Simulation summary

Formula, Space group, Case, Method, Remark, Result, lab value
rhombohedral Cd₄ZnSSe₄, R3m, -, LC-ωPBE, -, calculated width of the largest electronic gap close to EF 6.298 eV; calculated energy separation between the highest filled and lowest empty states 6.298 eV, -
Cu2Al2SeTe3, C2, "I substituting for Te (site 1 of 2), 8.33% I", GGA-PBEsol, -, calculated width of the largest electronic gap close to EF 0.828 eV; calculated energy separation between the highest filled and lowest empty states 0.000 eV, -
triclinic Ge₆SSeTe₄, P1, "neutral V_Te center (site 1 of 4), 24 atoms per supercell", HISS, -, calculated width of the largest electronic gap close to EF 0.681 eV; calculated energy separation between the highest filled and lowest empty states 0.681 eV, -
wolframite-type magnesium molybdate, -, "In_Mo center, substituted fraction x = 1/4", HSE, -, calculated width of the largest electronic gap close to EF 1.975 eV; calculated energy separation between the highest filled and lowest empty states 1.975 eV; net spin magnetic moment per cell 3 μB; largest on-site spin moment 0.834 μB, "MgMoO4 (C2/m): optical gap = 4.97 eV (the energy at which the edge's Urbach tails converge, from 100 to 500 K, by optical absorption, on a single crystal)"
AgHg2BSe4, I-4, "Bi substituting for Hg (site 1 of 2), 1 in 8", r²SCAN, -, calculated width of the largest electronic gap close to EF 0.273 eV; calculated energy separation between the highest filled and lowest empty states 0.000 eV, -
monoclinic MgO₈Cl₂, P2₁/c, "N_O center (site 4 of 4), substituted fraction x = 1/32", GGA-PBEsol, -, calculated width of the largest electronic gap close to EF 4.196 eV; calculated energy separation between the highest filled and lowest empty states 0.572 eV, -
Ruddlesden-Popper Ba₂ZrO₄, -, "C_O center (next to 2 Zr), substituted fraction x = 1/20", DD-r2SCANH, -, calculated width of the largest electronic gap close to EF 3.190 eV; calculated energy separation between the highest filled and lowest empty states 3.190 eV; net spin magnetic moment per cell 2 μB, -
trigonal In₂AlPAs₂, P3m1, -, mBEEF, -, calculated width of the largest electronic gap close to EF 0.877 eV; calculated energy separation between the highest filled and lowest empty states 0.877 eV, -
orthorhombic TiSi₂C₃, Imm2, -, HSE, -, calculated width of the largest electronic gap close to EF 1.840 eV; calculated energy separation between the highest filled and lowest empty states 1.840 eV, -
glaserite-type Rb₃NaRu₂O₈, -, "neutral V_Rb center (6-fold site), 42 atoms per supercell", GGA-PBEsol, -, calculated width of the largest electronic gap close to EF 0.387 eV; calculated energy separation between the highest filled and lowest empty states 0.000 eV, -
monoclinic SnSi₇Ge₈, C2, "As_Ge center (site 2 of 4), substituted fraction x = 1/24", HSE, -, calculated width of the largest electronic gap close to EF 0.768 eV; calculated energy separation between the highest filled and lowest empty states 0.000 eV, -
orthorhombic Cd₂GeAs₄, Pnma, "Cu_Ge center, substituted fraction x = 1/4", HSE, -, calculated width of the largest electronic gap close to EF 0.398 eV; calculated energy separation between the highest filled and lowest empty states 0.000 eV, -
trigonal Mg₂Al₂Se₃Te₂, P-3m1, "neutral V_Te center, 63 atoms per supercell", vdW-DF2, -, calculated width of the largest electronic gap close to EF 1.157 eV; calculated energy separation between the highest filled and lowest empty states 1.157 eV, -
tetragonal Rb₃MnH₅, I4/mcm, -, DD-RSH-CAM, not the ground state, calculated width of the largest electronic gap close to EF 5.190 eV; calculated energy separation between the highest filled and lowest empty states 5.190 eV; largest on-site spin moment 3.976 μB, -
tetragonal Ga₂S₂Te, I4₁md, "I_S center, substituted fraction x = 1/16", r2SCAN+D3(BJ), -, calculated width of the largest electronic gap close to EF 1.684 eV; calculated energy separation between the highest filled and lowest empty states 0.000 eV, -
monoclinic Cd₄AlZn₇S₁₂, Cm, dopants close together, r²SCAN, -, calculated width of the largest electronic gap close to EF 1.694 eV; calculated energy separation between the highest filled and lowest empty states 0.000 eV, -